First-principles data

compound & space group & case & experiment & functional & remark & result \\
\hline
BiRbK$_{2}$F$_{6}$ & No. 146 & ε$_{biax}$ = +3% in the (11$\bar{2}$0) plane, all other strains zero & - & HSE06+BSE & - & binding energy E$_{bind}$ of the lowest momentum-direct exciton 2.123 eV; E$_{opt}$ (first bright exciton) 4.127 eV; 589 nm refractive index with excitonic contributions included 1.599 \\
AlGa$_{4}$BAs$_{6}$ & No. 156 & - & - & GGA-PBEsol & - & B$_{0}$ 75 GPa \\
ScI$_{3}$ & No. 148 & (0001) in-plane biaxial strain of +3% & - & r2SCAN+D3(BJ) & - & perpendicular strain ε$_{⊥}$ along the (0001) normal -1.014 % \\
ordered Mg$_{0.6}$Zn$_{0.4}$O & No. 12 & - & - & DSH & - & calculated energy gap 5.99 eV \\
In$_{2}$S$_{2}$Se & No. 44 & - & - & GGA-PBEsol & doubtful: the gap is so narrow that the bands may be crossed or inverted & calculated energy gap 0.13 eV \\
IrTiP & No. 216 & - & - & r²SCAN & - & theoretical density 9.352 g/cm³; mean NN distance 2.500 Å; lattice constant a 5.774 Å; average nearest-neighbor distance at the 4-coordinate P site 2.500 Å \\
NaCaCdInBr6 & R3 & - & - & GGA-PBEsol & - & formation enthalpy -1.39 eV atom⁻¹ \\
ordered Sr$_{0.5}$Ca$_{0.5}$O & No. 123 & m/n superlattice, m = 1, n = 1 & - & rigid-ion Morse (force field) & - & atomic volume 15.3 A^3/atom \\
BiAgCs$_{2}$Br$_{6}$ & No. 225 & ε$_{biax}$ = +1.5% in the (001) plane, all other strains zero & - & PET-OMat-S (machine-learned potential) & - & strain energy 2.148 meV atom⁻¹; average in-plane stress (tensile positive) 0.576 GPa \\
MoSiC$_{2}$ & No. 31 & - & - & r²SCAN & - & atomic volume 11.6 A^3/atom \\
Sn$_{2}$Ir & No. 225 & - & volume = 21.22 Å³/atom (diffraction) & vdW-DF-cx & - & atomic volume 21.5 A^3/atom \\
ordered BaZnSi$_{0.5}$Sn$_{0.5}$ & No. 187 & - & - & PET-MAD-S 1.6 (machine-learned potential) & without LO-TO splitting & maximum zone-center phonon frequency (no LO-TO splitting) 211 cm^-1 \\
PdF$_{4}$ & No. 43 & - & - & r²SCAN & - & static k value 4.9 \\
PtCsH$_{2}$ & No. 63 & - & - & HSEsol & doubtful: the k-mesh, or the interpolation on it, may be too coarse & density of states within about 0.2 eV of the Fermi energy 0.172 states/eV per atom \\
ordered Zr$_{0.25}$Ti$_{0.75}$S$_{1.75}$Se$_{0.25}$ & No. 156 & - & - & optB88-vdW & - & density of states within about 0.4 eV of the Fermi energy 0.284 states/eV per atom \\
WV & No. 38 & - & - & r²SCAN & - & atomic volume 14.6 A^3/atom \\